Calculated properties

Compound & Space group & Case & Theory & Remark & Result & measured \\
\hline
calcium hydride & P4/nmm & under 16 GPa & PBE+D3(BJ) & - & V/N 9.2 Å³ per atom & CaH2 (Pnma) at ambient pressure: volume = 12.25 Å³/atom (150 K, diffraction) \\
ZrSi$_5$N$_8$ & I-4 & - & DFT (PBE) & - & average electron effective mass 1.03 m_0 & - \\
W4Mn & R-3m & at 4.5 GPa & r2SCAN meta-GGA & - & electronic density of states near the Fermi level (within about 0.2 eV) 0.971 states/eV per atom & - \\
Co$_2$Pd & P-6m2 & - & AM05 & - & electronic density of states near the Fermi level (within about 0.2 eV) 0.964 states/eV per atom; near-E$_F$ spin polarization -69.10 %; maximum spin magnetic moment on a single atom 1.971 μB & - \\
Al$_3$PAs$_2$ & Imm2 & using the Ga$_3$PAs$_2$ cell parameters & r2SCAN meta-GGA & - & hole effective mass m$_h$* harmonically averaged over directions 0.292 m_0 & - \\
Zr2InC MAX phase & P63/mmc & -3% biaxial strain in the (0001) plane & DFT (PBEsol) & - & electronic density of states near the Fermi level (within about 0.2 eV) 0.318 states/eV per atom; energy relative to the unstrained structure 33.15 meV per atom; average in-plane stress (σ$_{xx}$ + σ$_{yy}$)/2 (tensile > 0) -9.915 GPa & - \\
PbZnO$_2$ & P4mm & uniaxially strained by +2.4% along [110], zero transverse strain & mBJ & doubtful & average electron effective mass 0.37 m_0 & - \\
niobium diarsenide & I4/mmm & - & DFT (PBE) & - & formation enthalpy -0.38 eV/atom & - \\
Mg3CoF8 & Cmmm & +2% biaxial strain in the (100) plane & PBE+U & - & magnetization M 0.25 μB per atom & - \\
Cs$_2$MoNaF$_6$ & Fm-3m & +2.4% biaxial strain in (111), no Poisson relaxation & optB86b-vdW & - & maximum spin magnetic moment on a single atom 2.602 μB & - \\
K3TeF & Pm-3m & -1.2% biaxial strain in the (001) plane & PBE+D3(BJ) & - & V/N 28.1 Å³ per atom & - \\
RhCu$_2$ & P-3m1 & using the RhCo$_2$ cell parameters & DFT (PBEsol) & - & mean NN distance 2.491 Å; mean bond length between the Cu site and its 12 nearest neighbours 2.540 Å & - \\
VSrEuO4 & I4mm, no. 107 & uniaxially strained by +1% along [100] & DFT (PBEsol) & doubtful & electronic density of states near the Fermi level (within about 0.2 eV) 0.787 states/eV per atom; near-E$_F$ spin polarization 91.67 % & - \\
h-boron nitride & - & (0001) in-plane biaxial strain of -0.75% & HSE06@PBE & - & theoretical minimum vertical band gap 4.876 eV & BN (hexagonal layered, P63/mmc): smallest direct gap = 6.36 eV (film, 300 K, photocurrent excitation spectroscopy) \\
GeSi$_5$N$_8$ & Pm & (001) in-plane biaxial strain of +3% & HSE06@PBE & - & theoretical energy gap 5.01 eV & - \\
HfZrSi2O8 & Pm & - & B3LYP & - & theoretical minimum vertical band gap 6.981 eV & - \\
yttrium arsenide & Fm-3m & using the YSb cell parameters & DFT (PBE) & - & mean NN distance 3.097 Å; mean bond length between the As site and its 6 nearest neighbours 3.097 Å & - \\
FeNbO$_2$S$_2$ & Pm & under 8 GPa & DFT (PBEsol) & - & electronic density of states near the Fermi level (within about 0.2 eV) 0.364 states/eV per atom; near-E$_F$ spin polarization -95.82 %; maximum spin magnetic moment on a single atom 0.914 μB & - \\
Ta$_3$NbAl$_8$ & P3m1 & - & PET-OMat-S (machine-learned potential) & - & V/N 15.8 Å³ per atom & - \\
In$_6$GaN$_7$ & R3m & - & DFT (PBE) & doubtful: it includes the strain energy of another functional's geometry & formation enthalpy 0.10 eV/atom & - \\
calcite-type AlBO3 & R-3c & - & DFT (PBE) & - & lowest zone-centre optic mode frequency (negative when imaginary) 304.6 cm^-1; one-third of the trace of the high-frequency dielectric tensor 3.215; orientationally averaged refractive index in the long-wavelength limit 1.793; optical birefringence (extraordinary minus ordinary) -0.085 & - \\
cubic lead hafnate & Pm-3m & - & DFT (PBE) & doubtful & V/N 14.3 Å³ per atom & PbHfO3 (Pbam): volume = 14.12 Å³/atom (diffraction) \\
NaF$_2$ & - & 2D form & DFT (PBEsol) & - & formation enthalpy -1.63 eV/atom & - \\
V$_2$SbPSe$_6$ & - & 2D form & DFT (PBE) & doubtful & vacuum work function 4.99 eV & - \\